Computed values

In the lab, Ba3SrTa2O9 (P-3m1) shows a = 5.95, c = 7.47 Å (powder). DFT-HSE06 gives trigonal Ba$_{3}$SrTa$_{2}$O$_{9}$ (space group P$\bar{3}$m1) a unit-cell edge length a of 5.944 Å, a ρ of 7.140 g cm⁻³ and a ⟨d$_{NN}$⟩ of 2.173 Å.

DFT-PBEsol predicts that tetragonal Ru$_{6}$CoSi$_{7}$ (space group P4/mmm) has a unit-cell edge length a of 2.901 Å, a lattice parameter c of 20.07 Å, a ρ of 8.475 g cm⁻³ and a ⟨d$_{NN}$⟩ of 2.495 Å.

DFT-r2SCAN predicts that orthorhombic RhMoO$_{5}$ (space group Amm2) (under an applied pressure of 2 GPa) has a unit-cell edge length a of 3.739 Å, a length of lattice vector b of 3.891 Å, a lattice parameter c of 12.24 Å, a ρ of 5.199 g cm⁻³, a ⟨d$_{NN}$⟩ of 1.872 Å and an average distance from the Rh site to its 6 nearest neighbors of 1.950 Å.

DFT-r2SCAN gives hexagonal PtAu$_{15}$ (space group P$\bar{6}$m2) a unit-cell edge length a of 5.744 Å, a lattice parameter c of 9.754 Å, a ρ of 18.77 g cm⁻³ and a ⟨d$_{NN}$⟩ of 2.863 Å.

DFT-HSE06 gives MgCdHg2Se4 (space group I-42m) a unit-cell edge length a of 6.126 Å, a lattice parameter c of 12.18 Å, a ρ of 6.205 g cm⁻³, a ⟨d$_{NN}$⟩ of 2.614 Å, a shortest Hg–X distance (X in the first shell) of 2.674 Å and a longest Hg bond length in the first coordination shell of 2.674 Å.

DFT-HSE06 predicts that orthorhombic ordered In$_{0.5}$Ga$_{0.5}$P$_{0.5}$As$_{0.5}$ (space group Pmm2) has a unit-cell edge length a of 4.074 Å, a length of lattice vector b of 4.082 Å, a lattice parameter c of 17.45 Å, a ρ of 4.985 g cm⁻³, a ⟨d$_{NN}$⟩ of 2.468 Å and a shortest In–X distance (X in the first shell) of 2.541 Å.

DFT-PBEsol predicts that orthorhombic ordered Sc$_{2}$CS$_{0.5}$Te$_{0.25}$Se$_{0.25}$ (space group Imm2) has a unit-cell edge length a of 3.445 Å, a length of lattice vector b of 24.55 Å, a lattice parameter c of 5.975 Å, a ρ of 4.459 g cm⁻³ and a ⟨d$_{NN}$⟩ of 2.413 Å.

HSE06+D3 gives Hf2Zr2Se7Te (space group Pm) (-0.75% uniaxial strain along [100]) a unit-cell edge length a of 6.491 Å, a length of lattice vector b of 3.795 Å, a lattice parameter c of 12.84 Å, a ρ of 6.405 g cm⁻³, a ⟨d$_{NN}$⟩ of 2.676 Å and a shortest Hf–X distance (X in the first shell) of 2.641 Å.

r2SCAN+rVV10 gives ZrHfSe2Te2 (space group P2/m) (+1.5% uniaxial strain along [100]) a unit-cell edge length a of 6.690 Å, a length of lattice vector b of 3.866 Å, a lattice parameter c of 6.683 Å, a ρ of 6.572 g cm⁻³, a ⟨d$_{NN}$⟩ of 2.745 Å and a shortest Zr–X distance (X in the first shell) of 2.701 Å.

r2SCAN+rVV10 gives NiAlCl6 (space group C2/m) a unit-cell edge length a of 11.68 Å, a length of lattice vector b of 10.28 Å, a lattice parameter c of 5.779 Å, a ρ of 2.922 g cm⁻³, a ⟨d$_{NN}$⟩ of 2.258 Å and a ∠(a, c) of the conventional cell of 102.1 °.

DFT-HSE06 gives tetragonal NaClF (space group I4/mmm) a unit-cell edge length a of 3.370 Å, a lattice parameter c of 18.82 Å, a ρ of 2.406 g cm⁻³, a ⟨d$_{NN}$⟩ of 2.190 Å, a shortest Na–X distance (X in the first shell) of 2.291 Å and a longest Na bond length in the first coordination shell of 2.384 Å.

rev-vdW-DF2 gives trigonal Ti$_{2}$VSSe$_{5}$ (space group P3m1) a unit-cell edge length a of 3.447 Å, a lattice parameter c of 17.88 Å, a ρ of 5.177 g cm⁻³, a ⟨d$_{NN}$⟩ of 2.504 Å, a shortest S–X distance (X in the first shell) of 2.374 Å and a longest S bond length in the first coordination shell of 2.374 Å.

DFT-r2SCAN gives Ba6NiAu (space group P-31c) a unit-cell edge length a of 7.894 Å, a lattice parameter c of 15.12 Å, a ρ of 4.393 g cm⁻³, a ⟨d$_{NN}$⟩ of 3.139 Å, a shortest Ni–X distance (X in the first shell) of 3.118 Å and a longest Ni bond length in the first coordination shell of 3.118 Å.

DFT-HSE06 gives monoclinic SrCF (space group C2/m) a unit-cell edge length a of 7.225 Å, a length of lattice vector b of 4.111 Å, a lattice parameter c of 7.248 Å, a ρ of 3.676 g cm⁻³, a ⟨d$_{NN}$⟩ of 2.086 Å and a ∠(a, c) of the conventional cell of 95.40 °.

DFT-PBEsol gives AgAlSiO4 (space group I-4) a unit-cell edge length a of 4.955 Å, a lattice parameter c of 7.657 Å, a ρ of 4.008 g cm⁻³ and a ⟨d$_{NN}$⟩ of 1.760 Å.

DFT-PBE predicts that orthorhombic Ca$_{2}$Co$_{3}$Ge$_{2}$ (space group Pmma) has a unit-cell edge length a of 8.846 Å, a length of lattice vector b of 4.039 Å and a lattice parameter c of 7.214 Å.